DFT results

Formula & Space group & System & Method & Remark & Result & lab value \\
\hline
MnCo$_{4}$S$_{8}$ & F$\bar{4}$3m, #216 & temperature: 300 & Boltzmann equation in r²SCAN & without scattering by electrons or spins; metallic, and in good metals electrons carry most of the heat; the lattice part leaves out scattering by electrons, so may be too high & κ$_{l}$,avg at T = 300 K (r²SCAN) 13.56 W/m-K; lowest directional κ$_{L}$ at 300 K (r2SCAN, phonon BTE) 13.56 W/m-K; anisotropy factor κ$_{lat}$(max)/κ$_{lat}$(min) at T = 300 K from the BTE with the r2SCAN meta-GGA 1.00 & - \\
Zn$_{2}$MgS$_{3}$ & Cc, #9 & temperature: 300 & Boltzmann equation in r²SCAN & - & κ$_{l}$,avg at T = 300 K (r²SCAN) 14.3 W/m-K; lowest directional κ$_{L}$ at 300 K (r2SCAN, phonon BTE) 13.17 W/m-K; anisotropy factor κ$_{lat}$(max)/κ$_{lat}$(min) at T = 300 K from the BTE with the r2SCAN meta-GGA 1.19; r2SCAN Boltzmann-equation mean phonon linewidth relative to frequency at 300 K 1.37 % & - \\
chalcopyrite CuGaTe2 & I-42d & temperature: 300 & Boltzmann equation in r²SCAN & - & κ$_{l}$,avg at T = 300 K (r²SCAN) 11.8 W/m-K; lowest directional κ$_{L}$ at 300 K (r2SCAN, phonon BTE) 11.83 W/m-K; anisotropy factor κ$_{lat}$(max)/κ$_{lat}$(min) at T = 300 K from the BTE with the r2SCAN meta-GGA 1.00; r2SCAN Boltzmann-equation mean phonon linewidth relative to frequency at 300 K 1.01 %; coherence fraction κ$_{C}$/(κ$_{P}$ + κ$_{C}$) at 300 K from r2SCAN BTE calculations 1.31 % & thermal conductivity = 5.5 W/(m K) (polycrystal, 97% dense, 300 K, absolute steady-state method) \\
Pt$_{3}$CdO$_{6}$ & Cmmm, #65 & temperature: 300 & Boltzmann equation in r²SCAN & - & κ$_{l}$,avg at T = 300 K (r²SCAN) 41.61 W/m-K; lowest directional κ$_{L}$ at 300 K (r2SCAN, phonon BTE) 33.18 W/m-K; anisotropy factor κ$_{lat}$(max)/κ$_{lat}$(min) at T = 300 K from the BTE with the r2SCAN meta-GGA 1.56; r2SCAN Boltzmann-equation mean phonon linewidth relative to frequency at 300 K 0.47 %; coherence fraction κ$_{C}$/(κ$_{P}$ + κ$_{C}$) at 300 K from r2SCAN BTE calculations 0.44 % & - \\
MgAg$_{2}$GeO$_{4}$ & Pc, #7 & temperature: 300 & Boltzmann equation in r²SCAN & - & κ$_{l}$,avg at T = 300 K (r²SCAN) 0.75 W/m-K; lowest directional κ$_{L}$ at 300 K (r2SCAN, phonon BTE) 0.66 W/m-K; anisotropy factor κ$_{lat}$(max)/κ$_{lat}$(min) at T = 300 K from the BTE with the r2SCAN meta-GGA 1.24; mean phonon Γ/ω (r2SCAN, 300 K) 7.7 %; coherence fraction κ$_{C}$/(κ$_{P}$ + κ$_{C}$) at 300 K from r2SCAN BTE calculations 49.41 % & - \\
zinc blende CdTe & F$\bar{4}$3m, #216 & temperature: 300 & Boltzmann equation in r²SCAN & - & κ$_{l}$,avg at T = 300 K (r²SCAN) 6.14 W/m-K; lowest directional κ$_{L}$ at 300 K (r2SCAN, phonon BTE) 6.14 W/m-K; anisotropy factor κ$_{lat}$(max)/κ$_{lat}$(min) at T = 300 K from the BTE with the r2SCAN meta-GGA 1.00; r2SCAN Boltzmann-equation mean phonon linewidth relative to frequency at 300 K 2.70 %; coherence fraction κ$_{C}$/(κ$_{P}$ + κ$_{C}$) at 300 K from r2SCAN BTE calculations 1.78 % & thermal conductivity = 7.5 W/(m K) (300 K) \\
Zn$_{2}$SiS$_{4}$ & I$\bar{4}$, #82 & temperature: 300 & Boltzmann equation in r²SCAN & - & κ$_{l}$,avg at T = 300 K (r²SCAN) 11.0 W/m-K; lowest directional κ$_{L}$ at 300 K (r2SCAN, phonon BTE) 10.50 W/m-K; anisotropy factor κ$_{lat}$(max)/κ$_{lat}$(min) at T = 300 K from the BTE with the r2SCAN meta-GGA 1.07; r2SCAN Boltzmann-equation mean phonon linewidth relative to frequency at 300 K 1.11 %; coherence fraction κ$_{C}$/(κ$_{P}$ + κ$_{C}$) at 300 K from r2SCAN BTE calculations 0.71 % & - \\
BeZn$_{4}$S$_{5}$ & I$\bar{4}$, #82 & temperature: 300 & Boltzmann equation in r²SCAN & - & κ$_{l}$,avg at T = 300 K (r²SCAN) 18.0 W/m-K; lowest directional κ$_{L}$ at 300 K (r2SCAN, phonon BTE) 17.22 W/m-K; anisotropy factor κ$_{lat}$(max)/κ$_{lat}$(min) at T = 300 K from the BTE with the r2SCAN meta-GGA 1.06; r2SCAN Boltzmann-equation mean phonon linewidth relative to frequency at 300 K 0.92 %; coherence fraction κ$_{C}$/(κ$_{P}$ + κ$_{C}$) at 300 K from r2SCAN BTE calculations 0.61 % & - \\
InMg$_{2}$CuSe$_{4}$ & I$\bar{4}$, #82 & temperature: 300 & Boltzmann equation in r²SCAN & - & κ$_{l}$,avg at T = 300 K (r²SCAN) 5.6 W/m-K; lowest directional κ$_{L}$ at 300 K (r2SCAN, phonon BTE) 5.59 W/m-K; anisotropy factor κ$_{lat}$(max)/κ$_{lat}$(min) at T = 300 K from the BTE with the r2SCAN meta-GGA 1.03; r2SCAN Boltzmann-equation mean phonon linewidth relative to frequency at 300 K 1.53 %; coherence fraction κ$_{C}$/(κ$_{P}$ + κ$_{C}$) at 300 K from r2SCAN BTE calculations 1.60 % & - \\
Al$_{2}$InN$_{3}$ & P6$_{3}$mc, #186 & temperature: 300 & Boltzmann equation in r²SCAN & - & κ$_{l}$,avg at T = 300 K (r²SCAN) 93.3 W/m-K; lowest directional κ$_{L}$ at 300 K (r2SCAN, phonon BTE) 50.05 W/m-K; anisotropy factor κ$_{lat}$(max)/κ$_{lat}$(min) at T = 300 K from the BTE with the r2SCAN meta-GGA 2.30; r2SCAN Boltzmann-equation mean phonon linewidth relative to frequency at 300 K 0.30 %; coherence fraction κ$_{C}$/(κ$_{P}$ + κ$_{C}$) at 300 K from r2SCAN BTE calculations 0.00 % & - \\
HgGa4As4S & Cm & temperature: 300 & Boltzmann equation in r²SCAN & - & κ$_{l}$,avg at T = 300 K (r²SCAN) 4.14 W/m-K; lowest directional κ$_{L}$ at 300 K (r2SCAN, phonon BTE) 2.83 W/m-K; anisotropy factor κ$_{lat}$(max)/κ$_{lat}$(min) at T = 300 K from the BTE with the r2SCAN meta-GGA 2.06; r2SCAN Boltzmann-equation mean phonon linewidth relative to frequency at 300 K 1.50 %; coherence fraction κ$_{C}$/(κ$_{P}$ + κ$_{C}$) at 300 K from r2SCAN BTE calculations 3.00 % & - \\
double perovskite NbScCa$_{2}$O$_{6}$ & - & temperature: 300 & Boltzmann equation in r²SCAN & - & κ$_{l}$,avg at T = 300 K (r²SCAN) 4.87 W/m-K; lowest directional κ$_{L}$ at 300 K (r2SCAN, phonon BTE) 4.64 W/m-K; anisotropy factor κ$_{lat}$(max)/κ$_{lat}$(min) at T = 300 K from the BTE with the r2SCAN meta-GGA 1.12; r2SCAN Boltzmann-equation mean phonon linewidth relative to frequency at 300 K 2.50 %; coherence fraction κ$_{C}$/(κ$_{P}$ + κ$_{C}$) at 300 K from r2SCAN BTE calculations 15.00 % & - \\
Mn$_{2}$RaP$_{2}$ & I4/mmm, #139 & - & Boltzmann equation in r²SCAN & without scattering by spins & κ$_{l}$,avg at T = 300 K (r²SCAN) 5.35 W/m-K & - \\
ZnGaPS & Pmn21 & temperature: 300 & Boltzmann equation in r²SCAN & - & κ$_{l}$,avg at T = 300 K (r²SCAN) 31.4 W/m-K; lowest directional κ$_{L}$ at 300 K (r2SCAN, phonon BTE) 29.57 W/m-K; anisotropy factor κ$_{lat}$(max)/κ$_{lat}$(min) at T = 300 K from the BTE with the r2SCAN meta-GGA 1.12; r2SCAN Boltzmann-equation mean phonon linewidth relative to frequency at 300 K 1.26 %; coherence fraction κ$_{C}$/(κ$_{P}$ + κ$_{C}$) at 300 K from r2SCAN BTE calculations 0.34 % & - \\
La2I3Cl3 & Cm & temperature: 300 & Boltzmann equation in r²SCAN+rVV10 & relaxed again to an a axis 12% shorter than its try's & κ$_{l}$,avg at T = 300 K (r²SCAN) 0.76 W/m-K; lowest directional κ$_{L}$ at 300 K (r2SCAN, phonon BTE) 0.43 W/m-K; anisotropy factor κ$_{lat}$(max)/κ$_{lat}$(min) at T = 300 K from the BTE with the r2SCAN meta-GGA 2.95; r2SCAN Boltzmann-equation mean phonon linewidth relative to frequency at 300 K 4.10 %; coherence fraction κ$_{C}$/(κ$_{P}$ + κ$_{C}$) at 300 K from r2SCAN BTE calculations 16.00 % & - \\
ZnBaOTe & P3m1, #156 & temperature: 300 & Boltzmann equation in r²SCAN & - & κ$_{l}$,avg at T = 300 K (r²SCAN) 3.42 W/m-K; lowest directional κ$_{L}$ at 300 K (r2SCAN, phonon BTE) 2.42 W/m-K; anisotropy factor κ$_{lat}$(max)/κ$_{lat}$(min) at T = 300 K from the BTE with the r2SCAN meta-GGA 1.62; r2SCAN Boltzmann-equation mean phonon linewidth relative to frequency at 300 K 2.30 %; coherence fraction κ$_{C}$/(κ$_{P}$ + κ$_{C}$) at 300 K from r2SCAN BTE calculations 2.33 % & - \\